Calculated properties

| Crystal | Symmetry | System | Theory | Remark | Result | experimental value |
|---|---|---|---|---|---|---|
| Fe2Co3Ga | P-3m1 | (10-10) surface, 6.9 Å film | LDA | - | work function 4.44 eV | - |
| Fe2NiGa | P4/mmm | - | r2SCAN | - | elastic tensor component C13 123.9 GPa; elastic tensor component C33 244.2 GPa; elastic tensor component C44 82.39 GPa; highest spin moment of any atom 2.769 μB; Poisson's ratio (Voigt–Reuss–Hill average) 0.358 | - |
| Sn2Ge2S3Se5 | P3m1 | neutral antisite Sn on the Ge sublattice (SnGe) (next to 6 Se), 36-atom cell | ωB97X | - | theoretical widest gap in the density of states around E_F 5.197 eV; theoretical ε(lowest unoccupied) − ε(highest occupied) 5.197 eV | - |
| titanium platinum telluride TiPtTe4 | P-3m1 | Bi-on-Te substitution (BiTe) (next to 3 Ti), 1 in 16 | HSE06+D3(BJ) | doubtful | electronic DOS in a window of about ±0.4 eV centered on the Fermi energy 0.237 states/eV per atom | - |
| Ba2CaReO6 | I4/m | Tc substituting for Re, 1 in 4 | PBEsol | - | electronic DOS in a window of about ±0.4 eV centered on the Fermi energy 0.440 states/eV per atom | - |
| Fe-Pd-Ni compound Fe3PdNi6 | P2_1/m | - | PBEsol | - | a-axis length 6.650 angstrom; length of lattice vector b 4.066 angstrom; lattice parameter c 8.705 angstrom; density ρ 9.350 g/cm^3; avg. NN distance r_NN 2.442 angstrom; β (conventional cell) 109.1 deg | - |
| FeAl | Pm-3m | Os substituting for Fe, 1 in 16 | PBEsol | - | a-axis length 2.868 angstrom; average distance from the impurity site to the 8 nearest atoms 2.525 angstrom; ΔV_atom/V_atom 1.279 % | - |
| Hf2Ti2S5Se3 | Pm | - | r2SCAN+D3(BJ) | - | theoretical ε(lowest unoccupied) − ε(highest occupied) 0.168 eV | - |
| Sr-Pt-Ga-Al compound SrPt2GaAl | I-4m2 | (100) facet, 10.5 Å film | PBEsol | - | surface energy per unit area 1.18 J m⁻² | - |
| barium palladium copper silicide BaPdCuSi | R3m | - | PBEsol | - | heat of formation -0.48 eV per atom | - |
| K2OsO2Cl4 | I4/mmm | (101) surface, 10.8 Å film | PBEsol | - | E_vac − E_VBM 5.93 eV | - |
| Ru-Pt-Ga compound Ru3PtGa4 | R-3m | (10-10) facet, 6.1 Å film | HSE06 | - | theoretical E_gap 0.00 eV | - |
| Ag-Zn-In compound Ag3ZnIn8 | - | (111)-oriented slab, about 11 Å thick | PBEsol | - | work function 4.06 eV | - |
| ordered Sr0.5Ca2.5Mg2 | P4/mmm | - | PBEsol | - | theoretical E_gap 0.00 eV | - |
| Mn-Co compound Mn4Co3 | R-3 | Cr-on-Mn substitution (CrMn) (next to 6 Co and 2 Mn), 1 in 16 | r2SCAN | doubtful | a-axis length 10.83 angstrom; lattice parameter c 4.973 angstrom; average distance from the impurity site to the 8 nearest atoms 2.434 angstrom; ΔV_atom/V_atom 0.567 % | - |
| PdCuAl2 | Fm-3m | (110) surface, 12.7 Å film | PBEsol | - | electronic DOS in a window of about ±0.2 eV centered on the Fermi energy 0.294 states/eV per atom | - |
| palladium phosphide Pd4P | I4_1/a | (110) facet, 5.4 Å film | MACE-MPA-0 (machine-learned potential) | - | surface energy per unit area 1.19 J m⁻² | - |
| Ir-Co compound IrCo5 | P-62m | (10-10) facet, 11.3 Å film | r2SCAN | - | magnetic moment 1.70 μ_B/atom | - |
| Sc-Ni-Sn compound ScNiSn | F-43m | (110) facet, 6.5 Å film | mBEEF | - | electronic DOS in a window of about ±0.2 eV centered on the Fermi energy 0.932 states/eV per atom | - |
| Pb2Cd6S3Se5 | Cm | N-on-S substitution (NS) (site 2 of 3), 1 in 6 | r2SCAN | - | theoretical widest gap in the density of states around E_F 0.310 eV; theoretical ε(lowest unoccupied) − ε(highest occupied) 0.000 eV | - |
| Zr2TiN2 | C2/m | - | SevenNet-l3i5 (machine-learned potential) | - | volume 13.8 Å3/atom | - |
| AlAsSe3 | C2/m | I-on-Se substitution (ISe) (next to 2 Al and 1 As), 1 in 18 | HSE06+D3(BJ) | - | theoretical widest gap in the density of states around E_F 1.284 eV; theoretical ε(lowest unoccupied) − ε(highest occupied) 0.000 eV | - |
| Ag-In compound Ag2In3 | C2/m | - | SevenNet-l3i5 (machine-learned potential) | doubtful: it relaxed to a cell whose proportions differ from the given one's by over 8% | volume 22.8 Å3/atom | - |
| γ-CsPbI3(001) | Pnma | 8.8 Å film | HSE12 | - | E_vac − E_VBM 6.38 eV | CsPbI3 (orthorhombic perovskite, Pnma): ionisation energy = 6.25 eV (film, UPS with fitted band onset) |
| Pd4NiCuSn2 | Pmmm | Zn substituting for Ni, 1 in 4 | HSE06 | - | substitution energy E_sub 0.11 eV | - |
| W-Pt compound WPt8 | I4/mmm | - | mBEEF | doubtful: it includes the strain energy of another functional's geometry | heat of formation -0.20 eV per atom | - |
| ordered Ba0.5Sr0.5Hg2 | F-43m | - | PET-OMAD-S (machine-learned potential) | - | volume 27.6 Å3/atom | - |
| zirconium oxide ZrO2 | P4_2/nmc | Zn-on-Zr substitution (ZnZr), 1 in 8 | PBEsol | - | net spin magnetisation per cell 2 μB; highest spin moment of any atom 0.224 μB | - |
| lanthanum platinum copper silicide La2Pt4CuSi3 | C222 | - | PBEsol | - | a-axis length 5.944 angstrom; length of lattice vector b 6.097 angstrom; lattice parameter c 9.875 angstrom | - |
| Ta-Cr-Ru compound Ta2CrRu | Fm-3m | - | r2SCAN | - | a-axis length 6.236 angstrom | - |
| ordered Ge0.75Si0.25(100) | P2_1/m | 13.7 Å film, hydrogen-capped | SG4 | doubtful: it includes the strain energy of another functional's geometry | surface energy referenced to the bulk and molecular H2 0.338 J m⁻² | - |
| platinum silicide Pt2Si | P31m | Sn-on-Pt substitution (SnPt) (11-fold site), 1 in 18 | HSE06 | doubtful: the cell's symmetry or starting geometry may have kept it from a lower structure | substitution energy E_sub 2.38 eV | - |